{"formula": "FeCo", "sg": "#65", "case": "at a pressure of 2 GPa", "xc": "DFT (PBEsol)", "magnetization M [μB/atom]": 2.13, "measured": "Fe0.5Co0.5 (Pm-3m) at ambient pressure: saturation moment per atom 2.42 μB (magnetization)"}
{"formula": "FeMoB", "sg": "#189", "case": "at the lattice parameters of NbFeB", "xc": "revPBE", "remark": "doubtful", "magnetization M [μB/atom]": 0.44}
{"formula": "L12 Pt3Mn", "sg": "#221", "case": "at a pressure of 12 GPa", "xc": "DFT (PBEsol)", "magnetization M [μB/atom]": 1.03, "measured": "Pt3Mn (Pm-3m) at ambient pressure: saturation moment per atom 1.01 μB"}
{"formula": "Cr2Cd3Ba4As6", "sg": "#63", "xc": "DFT (PBE)", "magnetization M [μB/atom]": 0.00}
{"formula": "KZnVF6", "sg": "Imma", "xc": "PBE+U", "magnetization M [μB/atom]": 0.22}
{"formula": "Fe2PtPdNi4", "sg": "Amm2", "case": "-0.5% uniaxial strain along [001]", "xc": "DFT (PBEsol)", "magnetization M [μB/atom]": 1.15}
{"formula": "Mg2VO4", "sg": "I41/amd", "xc": "PBE+U", "magnetization M [μB/atom]": 0.14}
{"formula": "Al2NiTi", "sg": "#139", "xc": "BLYP", "magnetization M [μB/atom]": 0.29}
{"formula": "CoCl2", "sg": "#164", "case": "at the lattice parameters of CoBr2", "xc": "rev-vdW-DF2", "magnetization M [μB/atom]": 1.00}
{"formula": "L12 NiFe3", "sg": "#221", "xc": "DFT (PBEsol)", "magnetization M [μB/atom]": 1.51}
{"formula": "Co7Mn", "sg": "#35", "case": "+1% uniaxial strain parallel to [100]", "xc": "r2SCAN meta-GGA", "magnetization M [μB/atom]": 1.95}
{"formula": "Li4Fe3CoO8", "sg": "R-3m", "case": "+0.5% uniaxial strain along [0001]", "xc": "DFT (PBE)", "magnetization M [μB/atom]": 0.84}
{"formula": "MnFe2Pd4Pt5", "sg": "Pmm2", "xc": "revPBE", "magnetization M [μB/atom]": 1.09}
{"formula": "NiAs-type CrAs", "sg": "P63/mmc", "xc": "DFT-LDA", "magnetization M [μB/atom]": 1.08, "measured": "CrAs (zincblende, F-43m): saturation moment per atom 1.5 μB (film, 300 K, epitaxial on GaAs(001), field in plane, SQUID magnetometry)"}
{"formula": "CuCr4VS8", "sg": "F-43m", "case": "-3% biaxial strain in the (001) plane", "xc": "DFT (PBE)", "remark": "not the ground state", "magnetization M [μB/atom]": 0.71}
{"formula": "MnPdTe2Se2", "sg": "#10", "xc": "DFT (PBEsol)", "magnetization M [μB/atom]": 0.40}
{"formula": "Cr2CdP2O10", "sg": "#70", "xc": "r2SCAN meta-GGA", "magnetization M [μB/atom]": 0.27}
{"formula": "Ta2Ni2SrO7", "sg": "#139", "xc": "PBE+U", "magnetization M [μB/atom]": 0.17}
{"formula": "CoAgAl2", "sg": "P4mm", "xc": "DFT (PBEsol)", "magnetization M [μB/atom]": 0.17}
{"formula": "Cr2Co3FeO8", "sg": "#8", "xc": "PBE+U", "magnetization M [μB/atom]": 0.07}
{"formula": "Co3RuSi4", "sg": "#146", "case": "-2% (0001) biaxial strain", "xc": "DFT (PBEsol)", "magnetization M [μB/atom]": 0.10}
{"formula": "B2 MnNi", "sg": "#221", "xc": "DFT (PBE)", "magnetization M [μB/atom]": 2.25}
{"formula": "CrZrN2", "sg": "#164", "xc": "r2SCAN meta-GGA", "remark": "not the ground state", "magnetization M [μB/atom]": 0.62}
{"formula": "SnCoCu2S4", "sg": "#42", "case": "+3% strain along [010], no Poisson relaxation", "xc": "DFT (PBEsol)", "magnetization M [μB/atom]": 0.00}
{"formula": "MgHfFe2Pt2", "sg": "Imm2", "case": "+2% biaxial strain in the (001) plane, other dimensions held", "xc": "DFT (PBE)", "magnetization M [μB/atom]": 0.84}
{"formula": "MnSb2F12", "case": "two-dimensional crystal, uniaxially strained in-plane by -0.75%, normal to a shortest lattice vector", "xc": "r²SCAN+rVV10", "magnetization M [μB/atom]": 0.33}
{"formula": "Ti2FeMnO6", "sg": "#146", "case": "at a pressure of 4.5 GPa", "xc": "DFT (PBEsol)", "magnetization M [μB/atom]": 0.10}
{"formula": "CoMgO2", "sg": "#26", "xc": "LDA+U", "magnetization M [μB/atom]": 0.00}
{"formula": "FeLiAs2O7", "sg": "#5", "xc": "DFT (PBEsol)", "magnetization M [μB/atom]": 0.45}
{"formula": "CuNi2Co", "sg": "#65", "xc": "DFT-LDA", "magnetization M [μB/atom]": 0.61}
{"formula": "V4HgCdO8", "sg": "#216", "xc": "DFT-LDA", "remark": "not the ground state", "magnetization M [μB/atom]": 0.53}
{"formula": "FeZnSe2", "sg": "#115", "xc": "DFT-LDA", "remark": "not the ground state", "magnetization M [μB/atom]": 0.96}